Tl2TiO5 (space group Pnma) / r2SCAN / mean atomic volume: 12.9 Å^3/atom
hexagonal tungsten disulphide (WS2) (space group P-62c) / r²SCAN+D4 / mean atomic volume: 19.0 Å^3/atom; vs experimental value: WS2 (R3m): volume 17.74 Å³/atom (diffraction)